Computed values

[r2SCAN] Ni4Rh4Cu (I4/mmm): mean Ni Bader volume = 10.7 Å3, mean Rh Bader volume = 14.4 Å3, mean Cu Bader volume = 10.6 Å3
[r2SCAN] Sr2MnPt4Si3 (P-4m2): electronic density of states at the Fermi level N(EF) = 0.37 per eV per atom
[r2SCAN] RbTlAgF6 (C2, no. 5): formation energy per atom = -1.99 eV/atom
[r2SCAN] CaRh4As3 (P4/mmm, no. 123): Vzz(Ca) = -1.21 ×10²¹ V/m², (Vxx − Vyy)/Vzz at the Ca site = 0.00, Ca NQCC (absolute value) = 1.20 MHz, highest Ca NQR frequency = 0.256 MHz, Vzz(Rh) = -0.40 ×10²¹ V/m², (Vxx − Vyy)/Vzz at the Rh site = 0.81
[r2SCAN+rVV10] CuGeSe3 (C2/m, no. 12): compression modulus = 34 GPa
[r2SCAN] Sc2Ag3 (I4/mmm): compression modulus = 94 GPa
[r2SCAN+rVV10] C27H18Br2 (C2): mean C Bader volume = 11.3 Å3, mean H Bader volume = 6.8 Å3, mean Br Bader volume = 36.2 Å3
[r2SCAN shifted to the HSE06 gap] NaGaNb(PO4)3 (R3c): energy at which direct absorption first reaches 1 per micrometre = 4.49 eV, computed absorption threshold measured from the band-gap energy = 0.22 eV, energy at which direct absorption first reaches 10 per micrometre = 4.77 eV, direct absorption coefficient at 589 nm = 0.00 per μm, theoretical maximum power conversion efficiency of a 0.5 μm thick solar cell from direct absorption = 0.0 %
[HSE06] NaAg3ZrTe4 (P-43m): computed bandgap energy = 2.34 eV
[r2SCAN] Cs2KLaF6 (P2_1/c, no. 14): Vzz(Cs) = -4.08 ×10²¹ V/m², (Vxx − Vyy)/Vzz at the Cs site = 0.40, Cs NQCC (absolute value) = 0.339 MHz, highest Cs NQR frequency = 0.071 MHz, Vzz(K) = 0.31 ×10²¹ V/m², (Vxx − Vyy)/Vzz at the K site = 0.60
[r2SCAN] Nb3MnGa2C2 (P3m1, no. 156): Vzz(Mn) = -0.42 ×10²¹ V/m², (Vxx − Vyy)/Vzz at the Mn site = 0.00, Mn NQCC (absolute value) = 3.36 MHz, highest Mn NQR frequency = 1.01 MHz
[HSE06] Ga2PoS4 (I4/m, no. 87): computed bandgap energy = 2.53 eV
[r2SCAN+U] V3(PO4)4 (P2_1/c, no. 14): conduction-band effective mass along b = 1.5 m_0, me* (10° from c*) = 12 m_0, me* (10° from [100]) = 33 m_0
[r2SCAN+rVV10 shifted to the HSE06 gap] C16H21ClNRu (P-1, no. 2): RI (long-wavelength limit) = 1.87, electronic dielectric constant = 3.51, refractive index at 589 nm = 2.11, optical birefringence (λ → ∞) = 0.104, birefringence Δn at 589 nm = 0.571, energy at which direct absorption first reaches 1 per micrometre = 2.09 eV
[r2SCAN+rVV10] anti-Ruddlesden–Popper Ba4As2O (I4/mmm): rate of change of the band gap with pressure = -36.2 meV/GPa, computed band-gap deformation potential dE_g/d ln V = 1.60 eV, computed direct band gap deformation potential ∂Eg,dir/∂ln V = 1.60 eV, bulk modulus of elasticity = 44.2 GPa
[r2SCAN] Ba3EuRu2O9 (P63/mmc): current spin polarisation P = 17 %
[r2SCAN] Hf2CrAl3 (P6_3/mmc, no. 194): unscreened Drude ħω_p = 2.95 eV, minimum unscreened ħω_p over polarizations = 2.62 eV, energy of the lowest plasmon mode = 17.02 eV, total solar absorptance of an opaque surface = 45 %, T_vis of a 10 nm film = 22 %, width of the photon-energy range with hyperbolic dispersion = 0.00 eV
[r2SCAN+rVV10] h-boron nitride: elastic stiffness constant C11 = 928 GPa, elastic stiffness constant C12 = 203 GPa, elastic stiffness constant C13 = 0.8 GPa, elastic stiffness constant C33 = 37.3 GPa, elastic stiffness constant C44 = 6.0 GPa; vs experiment: C11 811 GPa (hexagonal layered, inelastic x-ray scattering), C12 130 GPa (hexagonal, highly oriented pyrolytic), C33 35.6 GPa (hexagonal), C44 7.7 GPa (hexagonal layered, inelastic x-ray scattering)
[r2SCAN] TaNb2In (P4/mmm, no. 123): formation energy per atom = -0.04 eV/atom
[r2SCAN+rVV10] KPaTe2 (R-3m, no. 166): magnitude of the Pa spin magnetic moment with spin-orbit coupling = 1.38 μ_B
[r2SCAN] La2YPd2AgIn3 (Amm2, no. 38): dNN(Ag–In) = 2.84 angstrom, dNN(Pd–In) = 2.90 angstrom, dNN(Y–Pd) = 3.08 angstrom, dNN(La–Pd) = 3.11 angstrom
[r2SCAN] PdAu2In2 (R-3m, no. 166): partial DOS of Pd 4d states at EF per eV and Pd atom = 0.16, partial DOS of Au 5d states at EF per eV and Au atom = 0.074, partial DOS of In 5s states at EF per eV and In atom = 0.10, partial DOS of In 5p states at EF per eV and In atom = 0.27
[r2SCAN+rVV10] GeNbTe (P4/nmm): reflectance at a wavelength of 450 nm = 46 %, reflectance at a wavelength of 550 nm = 44 %, reflectance at a wavelength of 633 nm = 41 %, reflectance at a wavelength of 650 nm = 40 %
[r2SCAN] La3Ru2Sn3 (C2/m, no. 12): computed fundamental gap including spin–orbit effects = 0.00 eV